{"compound": "W4S5Te3", "space_group": "No. 8", "system": "biaxial ε∥ = -3.6%, (100) plane", "method": "PBE+D3(BJ)", "atomic volume [Å^3/atom]": 19}
{"compound": "LaScBr4Cl2", "space_group": "No. 6", "system": "+0.75% [001] uniaxial strain", "method": "PBEsol", "remark": "doubtful: it relaxed to a cell whose proportions differ from the given one's by over 8%", "atomic volume [Å^3/atom]": 29}
{"compound": "ZrTaCSi", "space_group": "No. 160", "method": "PBE", "atomic volume [Å^3/atom]": 15}
{"compound": "Ba2ZnS3", "space_group": "Pnma", "method": "PBE", "atomic volume [Å^3/atom]": 28, "experiment": "volume 26.74 Å³/atom (diffraction)"}
{"compound": "Na3Ag2F5 (sodium silver fluoride)", "space_group": "No. 71", "method": "PET-MAD-S 1.6 (machine-learned potential)", "atomic volume [Å^3/atom]": 13}
{"compound": "InGa3AlAs5 (indium gallium aluminum arsenide)", "space_group": "No. 5", "system": "C2 atomic arrangement with 40% mixed pairs", "method": "PBEsol", "atomic volume [Å^3/atom]": 24}
{"compound": "α-quartz SiO2", "system": "biaxial ε∥ = -1%, (0001) plane", "method": "BKS (force field)", "atomic volume [Å^3/atom]": 13, "experiment": "unstrained SiO2 (P3121): volume 12.62 Å³/atom (diffraction)"}
{"compound": "Cs2IBr", "space_group": "Fm-3m", "method": "PBEsol", "atomic volume [Å^3/atom]": 42}
{"compound": "SnSi7 (tin silicide)", "space_group": "No. 156", "method": "PET-MAD-S 1.6 (machine-learned potential)", "atomic volume [Å^3/atom]": 22}
{"compound": "Ca3Al intermetallic", "space_group": "No. 225", "method": "PET-MAD-S 1.6 (machine-learned potential)", "atomic volume [Å^3/atom]": 31}
{"compound": "MnAu2", "space_group": "I4/mmm", "method": "PBEsol", "atomic volume [Å^3/atom]": 16}
{"compound": "HfPtSe4 (hafnium platinum selenide)", "space_group": "No. 12", "method": "PBE+D3(BJ)", "atomic volume [Å^3/atom]": 23}
{"compound": "Ga4Al2N3P3", "space_group": "No. 8", "system": "biaxial ε∥ = -1.5%, (100) plane", "method": "MACE-MPA-0 (machine-learned potential)", "atomic volume [Å^3/atom]": 15}
{"compound": "NbNiSi", "space_group": "F-43m", "method": "PBE", "atomic volume [Å^3/atom]": 15}
{"compound": "NiFe", "space_group": "P-6m2", "system": "-2.4% uniaxial strain along [1-100]", "method": "SevenNet-l3i5 (machine-learned potential)", "atomic volume [Å^3/atom]": 11, "experiment": "unstrained NiFe (P4/mmm): volume 11.49 Å³/atom (diffraction)"}
{"compound": "PtAu2 intermetallic", "space_group": "No. 63", "method": "EAM (force field)", "atomic volume [Å^3/atom]": 16}
{"compound": "SnO2 (tin oxide)", "space_group": "No. 180", "method": "PET-MAD-S 1.6+D3(BJ) (machine-learned potential)", "atomic volume [Å^3/atom]": 22, "experiment": "SnO2 (P42/mnm): volume 11.91 Å³/atom (diffraction)"}
{"compound": "MgZn2O3 (magnesium zinc oxide)", "space_group": "No. 44", "system": "biaxial ε∥ = +2%, (001) plane", "method": "PBE", "atomic volume [Å^3/atom]": 12}
{"compound": "fcc Ag", "method": "GFN1-xTB (tight binding)", "atomic volume [Å^3/atom]": 19, "experiment": "volume 17.06 Å³/atom (diffraction)"}
{"compound": "B2 CoAl", "system": "+2.25% [001] uniaxial strain", "method": "PBEsol", "atomic volume [Å^3/atom]": 11}
{"compound": "Sr2MnMoO6 (strontium manganese molybdenum oxide)", "space_group": "No. 225", "system": "P = 4.5 GPa", "method": "PBE", "remark": "doubtful", "atomic volume [Å^3/atom]": 12, "experiment": "Sr2MnMoO6 (P21/c) at ambient pressure: volume 12.81 Å³/atom (diffraction)"}
{"compound": "Ca3P2As4I4", "space_group": "No. 156", "method": "AM05", "atomic volume [Å^3/atom]": 33}
{"compound": "RuCo3GeSi3", "space_group": "No. 146", "system": "biaxial ε∥ = -0.75%, (0001) plane", "method": "PET-OMat-S (machine-learned potential)", "atomic volume [Å^3/atom]": 12}
{"compound": "FePdNi6 intermetallic", "space_group": "No. 123", "system": "biaxial ε∥ = +3%, (001) plane", "method": "EAM (force field)", "atomic volume [Å^3/atom]": 12}
{"compound": "WO3", "space_group": "Pm-3m", "system": "-3% uniaxial strain along [001]", "method": "vdW-DF-cx", "atomic volume [Å^3/atom]": 14, "experiment": "unstrained WO3 (P21/c): volume 13.22 Å³/atom (diffraction)"}
{"compound": "Ru", "space_group": "No. 225", "method": "RPBE", "atomic volume [Å^3/atom]": 14, "experiment": "Ru (P63/mmc): volume 13.57 Å³/atom (diffraction)"}
{"compound": "Cr2ZrCN2", "space_group": "No. 107", "method": "PBEsol", "atomic volume [Å^3/atom]": 10}
{"compound": "TiO2 (titanium oxide)", "space_group": "No. 154", "method": "PBE", "atomic volume [Å^3/atom]": 20, "experiment": "TiO2 (P42/mnm): volume 10.41 Å³/atom (diffraction)"}
{"compound": "SiGe2N4", "space_group": "P21/m", "system": "+1% biaxial strain in the (001) plane", "method": "PBEsol", "atomic volume [Å^3/atom]": 12}
{"compound": "Hf3ZrCN3", "space_group": "No. 107", "method": "MACE-MPA-0 (machine-learned potential)", "atomic volume [Å^3/atom]": 12}
{"compound": "HfCo2", "space_group": "Fd-3m", "system": "at 9 GPa", "method": "r2SCAN", "atomic volume [Å^3/atom]": 13, "experiment": "HfCo2 (Fd-3m) at ambient pressure: volume 13.68 Å³/atom (diffraction)"}
{"compound": "MoO3", "space_group": "Cmcm", "method": "optB88-vdW", "atomic volume [Å^3/atom]": 13, "experiment": "MoO3 (Pnma): volume 12.69 Å³/atom (diffraction)"}